First-principles data

As measured, Ca (Fm-3m) has a work function of 2.76 eV (thermionic). At the r²SCAN level, the (1 1 1) surface of fcc Ca in Fm-3m shows a work function of 3.0 eV. At the r2SCAN+rVV10 level, Na<sub>2</sub>Pd<sub>3</sub>O<sub>4</sub> in Immm shows a bulk modulus of 116 GPa. According to DD-r2SCANH with spin-orbit coupling, CuC2H4SI in P-1 has a calculated band gap of 4.8 eV. According to r²SCAN, Hf<sub>2</sub>Pt<sub>9</sub>Cd in P4/mmm has a bulk modulus of 232 GPa. According to r²SCAN, CeRh<sub>2</sub>Au in Fm-3m has a volume of 18 Å³/atom. According to the study of doping limits (r2SCAN+rVV10, against HSE06's band edges), Ba3P4 in Fdd2 has a n-type doping limit below the conduction-band bottom of -0.56 eV, a p-type doping limit above the valence-band top of -0.28 eV and a higher doping limit of -0.28 eV. According to r2SCAN+rVV10, Mo7TcS16 in Amm2 has a density of 4.91 g/cm³, an energy above competing phases of 34 meV/atom and a cohesive energy of 5.00 eV/atom. At the r2SCAN+rVV10 level, Nb<sub>3</sub>S<sub>4</sub> in P6<sub>3</sub>/m shows a shear modulus of 55 GPa and a Young's modulus of 139 GPa. At the scattering in proportion to the density of states in r2SCAN with spin-orbit coupling level, Zn3WN4 in Pmn21 (temperature: 300, doping: 20) shows a Seebeck coefficient with 10²⁰ electrons per cm³ at 300 K, with scattering in proportion to the density of states of -116 μV/K and a Seebeck coefficient with 10²⁰ holes per cm³ at 300 K, with scattering in proportion to the density of states of 107 μV/K. At the r²SCAN level, LuTa3O9 in P21/m shows a density of 9.04 g/cm³, an energy above competing phases of 3 meV/atom and a cohesive energy of 7.38 eV/atom. At the r²SCAN level, the (110) surface of YZr2N3 in I4/mmm shows a work function of 1.8 eV. According to a search for hops corrected in HSE06 (with a learned potential, which alone relaxed some or all structures), Tb<sub>2</sub>(CN<sub>2</sub>)<sub>3</sub> in R-3c (ion: Cu, by: interstitial, directions: 1) has a migration barrier for interstitial Cu along the easiest path, by HSE06 of 0.758 eV. According to r²SCAN, LaY3Sc4O12 in Pm has a magnetic moment of 0.0 μB/atom. According to HSE06, AuIn<sub>3</sub>O<sub>6</sub> in P-1 has a calculated least direct gap of 2.94 eV and a calculated band gap with spin-orbit coupling of 2.57 eV. According to PBEsol, the (1 -2 0) surface of Hf<sub>11</sub>N<sub>12</sub> in P-1 has a work function of 2.7 eV. Experimentally, CaMoO4 (I41/a) has a density of 4.34 g/cm³ (powellite). At the r²SCAN level, powellite (CaMoO<sub>4</sub>) shows a density of 4.27 g/cm³, an energy above competing phases of -186 meV/atom and a cohesive energy of 5.93 eV/atom. At the r2SCAN+rVV10 level, the (1 2 -1) surface of HgN<sub>3</sub> in P2<sub>1</sub>/c shows a surface energy of 0.3 J/m2. At the r²SCAN level, Zr<sub>6</sub>CN in P-31c shows a shear modulus of 58 GPa and a Young's modulus of 152 GPa. According to r²SCAN, the (10-11) surface of Mg<sub>2</sub>RhCu<sub>3</sub> in R-3m has a surface energy of 1.5 J/m2. At the r²SCAN level, the (3 0 1) surface of NaPt<sub>4</sub>Ga<sub>2</sub> in P4<sub>2</sub>/mnm shows a surface energy of 1.3 J/m2. At the r²SCAN level, the (1 1 2) surface of Sc<sub>2</sub>Pt in Pnma shows a work function of 3.5 eV. At the r²SCAN level, Zr<sub>4</sub>Ga<sub>2</sub>S in C2/m shows a formation energy of -1.0 eV/atom. According to r2SCAN+rVV10, TbMgSb in I4/mmm has a density of 6.82 g/cm³, an energy above competing phases of 52 meV/atom and a states at Fermi level of 0.33 per eV per atom. Experimentally, SrGe2 (P-3m1) has a volume of 25.11 Å³/atom (diffraction). According to r²SCAN, SrGe<sub>2</sub> in Pnma has a volume of 27 Å³/atom. At the r2SCAN+rVV10 level, Pd2Cu2H in P4/mmm shows a bulk modulus of 178 GPa. At the r²SCAN level, an isolated Cu solute atom in HfRhSi in Pnma shows a heat of solution of Cu of -0.20 eV, a heat of solution of Cu at saturation of 0.00 eV, a change of volume by one atom of Cu of -1.5 Å³ and an excess of the heat at saturation over that from the element of 0.20 eV. At the r2SCAN+rVV10 level, Ag16Be8Sn8OTe32 in Cm (no spin) shows a density of 5.95 g/cm³, a cohesive energy of 3.15 eV/atom and a states at Fermi level of 0.294 per eV per atom. At the the study of doping limits (r2SCAN, against HSE06's band edges) level, AgCuAl<sub>2</sub>Se<sub>4</sub> in I-4 shows a p-type doping limit above the valence-band top of -0.11 eV, a n-type doping limit below the conduction-band bottom of 1.04 eV and a higher doping limit of 1.04 eV. At the derived from HSE06, and from the study of self-trapping (r2SCAN, with the carrier's self-interaction removed), with any spin-orbit correction level, defect chalcopyrite CdGa<sub>2</sub>S<sub>4</sub> shows a calculated band gap, with any spin-orbit shift, less the depth of the self-trapped hole's level of 2.27 eV. According to r2SCAN+rVV10, Zr<sub>5</sub>CuPb<sub>3</sub> in P6<sub>3</sub>/mcm has a formation energy of -0.4 eV/atom. At the r2SCAN+rVV10 level, the (213) surface of Cd5In2Te8 in I-4m2 (remark: perhaps lowered by a distortion) shows a surface energy of 0.5 J/m2. At the r2SCANh level, In<sub>32</sub>O<sub>47</sub>Se in C2 shows a magnetic moment of 0.0 μB/atom.